Calculated properties

CdTe / MACE-MPA-0 (machine-learned potential) / average volume per atom 36.8 A^3/atom [observed: volume = 34.01 Å³/atom (diffraction)]
L12 Zr3Al / GGA-PBEsol / average volume per atom 20.3 A^3/atom [observed: volume = 21.18 Å³/atom (diffraction)]
B3 AlP, +2.4% uniaxial deformation along [001] / PET-OMat-S (machine-learned potential) / average volume per atom 21.1 A^3/atom
γ-CuBr (F-43m), at a pressure of 1 GPa / PBE+D3 / average volume per atom 22.4 A^3/atom [observed: CuBr (F-43m) at ambient pressure: volume = 23.09 Å³/atom (diffraction)]
ZnAl2O4 spinel (Fd-3m), +1.6% uniaxial deformation along [001] / DFT-LDA / average volume per atom 9.2 A^3/atom [observed: unstrained ZnAl2O4 (Fd-3m): volume = 9.46 Å³/atom (diffraction)]
A-type La2O3, +1.2% biaxial strain parallel to (0001) / PET-OMat-S (machine-learned potential) / average volume per atom 16.7 A^3/atom [observed: unstrained La2O3 (Ia-3): volume = 18.62 Å³/atom (diffraction)]
GaAs, -1% biaxial strain parallel to (001) / GGA-PBEsol / average volume per atom 22.5 A^3/atom [observed: unstrained GaAs (F-43m): volume = 22.59 Å³/atom (diffraction)]
diamond-cubic Ge (Fd-3m) / DFT-LDA / average volume per atom 22.8 A^3/atom [observed: volume = 22.64 Å³/atom (298 K, diffraction)]